Simulation summary

At the r²SCAN level, rhombohedral InGaPSb (R3m) shows an incompressibility of 60 GPa.
At the r2SCAN+rVV10 level, Mo2S3Se (Pmm2) (remark: doubtful: it includes the strain energy of another functional's geometry) shows an enthalpy of formation of -0.97 eV per atom.
At the PBE+D3(BJ) level, Cd3Pb3Se2Te4 (P3m1) shows an electron band mass of 0.34 m_0.
At the r2SCAN+D3(BJ) level, orthorhombic molybdenum vanadium selenide (Mo$_3$VSe$_8$) (Pmm2) (+1.5% [001]/[010] shear strain) shows a density of states N(E) averaged over approximately E$_F$ ± 0.4 eV of 0.267 states/eV per atom, a total energy per atom referenced to zero strain of 0.278 meV/atom and a τ of 0.244 GPa.
According to PET-OMAD-S (machine-learned potential), hcp aluminum (+1.5% [1$\bar{1}$00]/[11$\bar{2}$0] shear strain) has a lowest Γ-point phonon frequency excluding acoustic modes (imaginary reported as negative) of 133.6 1/cm.
According to PBEsol, trigonal Ni-Zn-In-Bi compound NiZnInBi (P3m1) (+0.5% biaxial strain parallel to (0001)) has a density of states N(E) averaged over approximately E$_F$ ± 0.2 eV of 0.395 states/eV per atom, a mean Fermi velocity ⟨v$_F$⟩ of 8.139 10⁵ m/s, a total energy per atom referenced to zero strain of 0.380 meV/atom and an average in-plane stress (tensile positive) of 0.730 GPa.
At the PBEsol level, hexagonal Fe-Co-Ni compound Fe$_2$CoNi (P$\bar{6}$m2) (+2% biaxial strain parallel to (11$\bar{2}$0)) shows a volume of 10.8 Å3/atom.
According to GW (G₀W₀@PBE), zinc-blende aluminum phosphide (biaxially strained by +1.6% in the (111) plane, cell otherwise fixed) has a theoretical minimum direct energy gap of 3.576 eV. In experiments on unstrained AlP (zincblende, F-43m), the smallest direct gap is 3.62 eV (300 K, excitonic gap, photoluminescence).
At the r2SCAN+D3(BJ)-ATM level, β-diniobium nitride (-1.2% biaxial strain parallel to (0001)) shows a density of states N(E) averaged over approximately E$_F$ ± 0.2 eV of 0.357 states/eV per atom.
At the HSE06@PBE level, tetragonal lanthanum tantalate (P$\bar{4}$m2) (with the lattice vectors of LuTaO$_4$) shows a theoretical band gap of 3.27 eV.
According to PBE, tetragonal lead titanium tin oxide (Pb$_2$TiSnO$_6$) (P4/mmm) has an electron band mass of 0.30 m_0.
At the Tersoff (force field) level, Ge5Si (Imm2) (-3% uniaxial strain along [100]) (remark: without LO-TO splitting) shows a maximum zone-center phonon frequency (no LO-TO splitting) of 437 1/cm.
According to PBEsol, trigonal MgZn$_7$S$_6$Se$_2$ (P3m1) (+3% biaxial strain parallel to (0001)) has a directionally averaged hole effective mass (harmonic mean) of 0.406 m_0, a total energy per atom referenced to zero strain of 14.96 meV/atom and an average in-plane stress (tensile positive) of 3.888 GPa.
At the SevenNet-0 (machine-learned potential) level, FePd (Pm-3m) (remark: not the ground state; without LO-TO splitting) shows a maximum zone-center phonon frequency (no LO-TO splitting) of 164 1/cm.
According to PBEsol, InN (F-43m) has an a of 4.989 Å, a volumetric mass density of 6.891 g/cm^3 and a ⟨d$_{NN}$⟩ of 2.160 Å. In the lab, InN (F-43m) shows a = 4.97 Å (zincblende) and a density of 6.97 g/cm³ (cubic, X-ray).
At the PBE level, rock-salt NaCl (Fm-3m) shows an electron band mass of 0.40 m_0.
At the PBEsol level, rhombohedral C$_3$Si$_7$ (R3m) shows an enthalpy of formation of 0.19 eV per atom.
At the GFN1-xTB (tight binding) level, orthorhombic SnSi$_3$Ge$_4$ (Pmm2) (-4.5% biaxial strain parallel to (001)) shows a total energy per atom referenced to zero strain of 33.58 meV/atom and an average in-plane stress (tensile positive) of -5.049 GPa.
According to PBEsol, KLaRu2O6 (Amm2) (+4.5% biaxial strain in the (001) plane) has a lowest Γ-point phonon frequency excluding acoustic modes (imaginary reported as negative) of 93.94 1/cm.
At the PET-OMat-S (machine-learned potential) level, tetragonal Co-Pt-Ni compound CoPtNi$_6$ (P4/mmm) shows a c$_{44}$ of 123.4 GPa.
According to PBE, In3GaPSb3 (Pmm2) (+1.2% uniaxial strain along [001]) has a total energy per atom referenced to zero strain of 0.586 meV/atom and a σ (uniaxial, tension positive) of 0.505 GPa.
At the non-SCC DFTB (tight binding) level, 21R-SiC (R3m) shows a c$_{44}$ of 168.2 GPa, a polycrystalline Poisson's ratio ν (Hill average) of 0.141, an empirically predicted hardness H$_V$ of 28.15 GPa, a speed of sound (longitudinal, polycrystalline) of 11.89 km s⁻¹, a transverse wave speed c$_T$ in a polycrystalline solid of 7.683 km s⁻¹ and a Debye temperature (elastic) of 1145 K. Measurements on it find a longitudinal speed of sound of 13270 m/s, or 13.27 km/s (21R, 300 K). Measurements on SiC (3C, F-43m) find a Debye temperature of 1200 K. Measurements on SiC (6H, P63mc) find a Vickers hardness of 25 GPa (approximate value, substrate in annealed joint). Measurements on SiC (phase not stated) find a transverse speed of sound of 7.5 km/s (ceramic, 298 K, hot-pressed). Measurements on SiC (α, P63mc) find a Poisson's ratio of 0.142 (ceramic, 298 K, sintered).
According to rev-vdW-DF2, tetragonal tellurium diiodide (P4$_2$/mnm) has a volume of 47.3 Å3/atom.
At the LDA+SOC level, Ta3WC4 (C2/c) shows a density of states N(E) averaged over approximately E$_F$ ± 0.4 eV of 0.327 states/eV per atom.
At the MS2 level, trigonal aluminum yttrium oxide (AlYO$_3$) (P3m1) shows a directionally averaged hole effective mass (harmonic mean) of 1.314 m_0.
At the LDA level, cubic CSiO$_4$ (F$\bar{4}$3m) shows a theoretical minimum direct energy gap of 6.746 eV.
According to WC, NiAs-type PtSb (P6$_3$/mmc) (+2% biaxial strain parallel to (11$\bar{2}$0)) has a density of states N(E) averaged over approximately E$_F$ ± 0.2 eV of 0.511 states/eV per atom.
According to PBEsol, orthorhombic Pt$_2$GeSi (Pmm2) (with the lattice vectors of Ni$_2$GeSi) has a density of states N(E) averaged over approximately E$_F$ ± 0.2 eV of 0.385 states/eV per atom and a mean Fermi velocity ⟨v$_F$⟩ of 6.891 10⁵ m/s.
According to WC, rhombohedral Hg$_2$AsI (R$\bar{3}$m) (remark: doubtful: it includes the strain energy of another functional's geometry) has an enthalpy of formation of -0.06 eV per atom.
According to PBEsol, tetragonal cerium aluminum germanide (CeAlGe) (I4$_1$md) (-1.5% axial strain in the [100] direction) has a c of 14.78 Å, a volumetric mass density of 6.182 g/cm^3, a ⟨d$_{NN}$⟩ of 2.685 Å, a shortest center-to-vertex distance in the Al coordination polyhedron of 2.429 Å, a longest Al–neighbour distance in the first coordination sphere of 2.442 Å and an avg. transverse strain ε$_T$ of 0.475 %. As measured, unstrained CeAlGe (I41md) has a = 4.285, c = 14.702 Å (powder X-ray diffraction).
According to PBE, monoclinic In$_4$S$_5$Se (C2) (at 1 gigapascals) has a volume of 23.1 Å3/atom.
According to LDA, an isolated sheet of zirconium tin sulfide (ZrSn$_3$S$_8$) (in-plane uniaxial ε = +1.5%, ⊥ shortest lattice translation) has an E$_{vac}$ − E$_{VBM}$ of 6.76 eV.